* Co3Cu3Sn2 (space group Pmm2), ε_[100] = -1.2%, uniaxial: GGA-PBEsol average volume per atom 12.9 Å3/atom
* Pb2ZrTiO4S2 (space group I4mm): DFT-LDA average volume per atom 16.8 Å3/atom
* CuBr (space group Pa-3), at 4 GPa: GGA-PBEsol average volume per atom 18.4 Å3/atom [experiment: CuBr (F-43m) at ambient pressure: volume 23.09 Å³/atom (diffraction)]
* Zn4S3Se (space group Cmmm): GGA-PBE average volume per atom 17.4 Å3/atom
* SnSi3C2Ge2 (space group Pmm2): GGA-PBEsol average volume per atom 16.3 Å3/atom
* TaRuCoAl (space group P4mm): r2SCAN meta-GGA average volume per atom 13.8 Å3/atom
* ScTaSb2Cl2 (space group P2/m), under 4 GPa: PBE+D3(BJ) average volume per atom 21.2 Å3/atom
* Ti3MoSi2C6 (space group C2), -2% (001) biaxial strain: GGA-PBEsol average volume per atom 11.8 Å3/atom
* ScIn2GaN4 (space group P3m1), under 5 GPa: GGA-PBE average volume per atom 14.2 Å3/atom
* YSc2In2N5 (space group Cm): GGA-PBEsol average volume per atom 12.4 Å3/atom
* Hf3ZrMo8 (space group R3m): PET-OMAD-S (machine-learned potential) average volume per atom 17.6 Å3/atom
* TiSiC2 (space group P63mc): GGA-PBE average volume per atom 11.8 Å3/atom